Simulation summary

HSE06 gives CsGaS₂-mC16 a cell volume per atom of 32.5 Å³/atom. When it is measured, the volume is 30.83 Å³/atom (diffraction). r²SCAN gives LuZn₃P₃ (Cmcm) (NSP calculation) a density of 5.82 g/cm3 and a cohesive energy per atom of 3.41 eV atom⁻¹. r²SCAN predicts that MgGa₂ (Pbam) has a density of 4.91 g/cm3, a formation energy ΔEcp relative to the most competing phases of 7 meV per atom, a cohesive energy per atom of 2.61 eV atom⁻¹ and a DOS at EF of 0.26 per eV per atom. r²SCAN predicts that TaV2C (Cmcm) has a density of 10.39 g/cm3, a cohesive energy per atom of 6.67 eV atom⁻¹ and a DOS at EF of 0.36 per eV per atom. r²SCAN predicts that Ni₆H (P3̄m1) has a cell volume per atom of 9.3 Å³/atom. r²SCAN predicts that the (401̄) face of Mn₃Pd₇ (C2/m) has a surface energy per unit area of 1.77 J m⁻². r²SCAN gives Fe₄Pt (I4/m) a maximum atomic magnetic moment μ_max of 2.96 Bohr magnetons, a magnetization of 2.20 T, an unsigned degree of spin polarisation at EF of 55 % and an energy of the lowest non-ferromagnetic order relative to the ferromagnetic state of 129 meV per magnetic atom. r²SCAN predicts that the (101̄1) face of Th₂PbC (P6₃/mmc) has a surface energy per unit area of 1.12 J m⁻². Boltzmann equation in r2SCAN gives GaAlN2 (Pna21) (temperature: 300) a BTE-calculated mean phonon thermal conductivity κph at room temperature using the r²SCAN functional of 110.19 W/m·K, a smallest principal value of the lattice thermal conductivity tensor at room temperature from the Boltzmann transport equation with r²SCAN of 109.41 W/m·K, a ratio of maximum to minimum directional lattice thermal conductivity at room temperature from the Boltzmann transport equation with the r2SCAN functional of 1.01, an average phonon broadening relative to mode frequency at room temperature from the BTE with the r2SCAN functional of 0.32 % and a proportion of κL due to wave-like phonon tunnelling at room temperature (Boltzmann equation, r2SCAN) of 0.13 %. r2SCAN+rVV10, with independent particles gives V (Pm3̄n) a film extinction coefficient at 365 nm of 3.15 and a thin-film refractive index (n) at λ = 365 nm of 3.55. r²SCAN predicts that Ba₃Au₈ (Immm) has a formation energy from the elements of -0.67 eV atom⁻¹. Meep, on r2SCAN gives Na2Ga7Ge (P-4m2) a wire-grid PER at 193 nm of 5.5 dB and a WGP transmittance at 193 nm of 27 %. G0W0@r2SCAN, with spin-orbit coupling where it matters, averaged at 300 K, over all directions gives La3BiO6 (R-3) a ⟨mh*⟩ (G₀W₀) of 2.61 m_0. GW (G0W0@r2SCAN) predicts that ZnTe (P6₃mc) (start: r²SCAN) has a calculated VBM–CBM gap of 2.50 eV. In experiments on ZnTe (phase not stated), the band gap is 2.26 eV (300 K, direct; zincblende and wurtzite not distinguished). HSE06+D3 predicts that Ag₂SiSeS₂ (Cmc2₁) has a cell volume per atom of 21.7 Å³/atom. r²SCAN gives BiSc3Se2 (C2/c) a relative spread of the superconducting gap Δk across the Fermi surface in r2SCAN of 52 %, a clean-limit coherence length (r2SCAN) of 218 nm, a λL (clean limit, r2SCAN) of 74 nm, a λep⟨(ħω)²⟩ with the r²SCAN functional of 148 meV² and a logarithmic average phonon frequency ω_log in r2SCAN of 14.1 meV. r²SCAN gives PbSc₄Se₃ (I4/mmm) a bulk modulus K of 79 GPa. HSE06 gives ZnAl2Se4 (I-4) a calculated Eg^dir of 3.36 eV. As measured, it has a band gap of 3.52 eV (13 K, optical energy gap). HSE06 predicts that Ag3SnTe3 (R-3) has a calculated Eg^dir of 0.92 eV. r²SCAN gives FeGa₂Al₆ (P1̄) (remark: the magnetic order is undecided) a maximum atomic magnetic moment μ_max of 1.70 Bohr magnetons, a magnetization of 0.00 T, an unsigned degree of spin polarisation at EF of 0.00 % and an energy of the lowest non-ferromagnetic order relative to the ferromagnetic state of -4 meV per magnetic atom. r²SCAN predicts that the (210) surface of InGa3N4 (P-43m) (remark: may be polar) has a surface energy per unit area of 2.26 J m⁻². r2SCAN with the coupling to phonons gives Sc2Cu5Ga3 (R-3m) (spin-orbit: if heavy) a Sommerfeld coefficient γ (r2SCAN, SOC-corrected where applicable) of 14.89 mJ/(mol K²). r2SCAN+rVV10 gives 2H-MoSe₂ a calculated VBM–CBM gap of 0.98 eV. Experimentally, MoSe2 (P63/mmc) has a band gap of 1.11 eV. Boltzmann equation in PBEsol predicts that Sr₂GeSe₄ (Ama2) (temperature: 300) has an average phonon thermal conductivity at room temperature from Boltzmann transport with the PBEsol functional of 0.531 W/m·K, a PBEsol Boltzmann-transport lattice thermal conductivity κl along the lowest-κ direction at room temperature of 0.49 W/m·K, a κL,max/κL,min at room temperature from the PBEsol phonon BTE of 1.21, a mean relative phonon linewidth at room temperature (BTE, PBEsol) of 4.42 % and an interband tunnelling share of κ_lat at room temperature (Boltzmann equation, PBEsol functional) of 33.09 %.